Ti3AlO6 (space group R3)
functional: DFT (PBEsol)
ΔEf: -2.99 eV atom⁻¹

rhombohedral perovskite KNbO₃
functional: MS2
ΔEf: -2.60 eV atom⁻¹
experimental value: KNbO3 (orthorhombic perovskite, Amm2): formation enthalpy -1336 kJ/mol (powder, 298 K, oxide melt solution calorimetry with thermochemical cycle)

Li6Sn5Al (space group P3m1)
functional: DFT (PBEsol)
remark: doubtful: it includes the strain energy of another functional's geometry
ΔEf: -0.27 eV atom⁻¹

MgHgSeTe (space group R3m)
functional: DFT (PBE)
ΔEf: -0.63 eV atom⁻¹

In₅P₂As₂Sb (space group Imm2, #44)
functional: WC
remark: doubtful: it includes the strain energy of another functional's geometry
ΔEf: -0.15 eV atom⁻¹

ordered Mg₀.₅Zn₀.₅F₂ (space group Cmmm, #65)
functional: AM05
remark: doubtful: it includes the strain energy of another functional's geometry
ΔEf: -2.81 eV atom⁻¹

In₆As₅Sb (space group Pm, #6)
functional: PET-MAD-S 1.6 (machine-learned potential)
ΔEf: -0.34 eV atom⁻¹

Cr₄Ti₂Si₅ (space group Ibam, #72)
functional: DFT (PBE)
ΔEf: -0.56 eV atom⁻¹